DFT results

Q: What does vdW-DF3-opt2 give for Ag2ZnSnS4 [I-42m]?
A: The volume is 22.8 Å³ per atom.

Q: What does MS2 give for Al$_{3}$As$_{2}$Sb [P3m1, no. 156] ((0001)-plane biaxial strain: +2%)?
A: The volume is 25.7 Å³ per atom.

Q: What does HSE06 give for Zn$_{2}$SiO$_{4}$-III [Pnma, no. 62]?
A: The volume is 12.6 Å³ per atom.
As measured, Zn2SiO4 (R-3) has a volume of 12.42 Å³/atom (diffraction).

Q: What does HSE12s give for Ti$_{6}$Al$_{2}$C [P$\bar{6}$2m, no. 189]?
A: The volume is 14.8 Å³ per atom.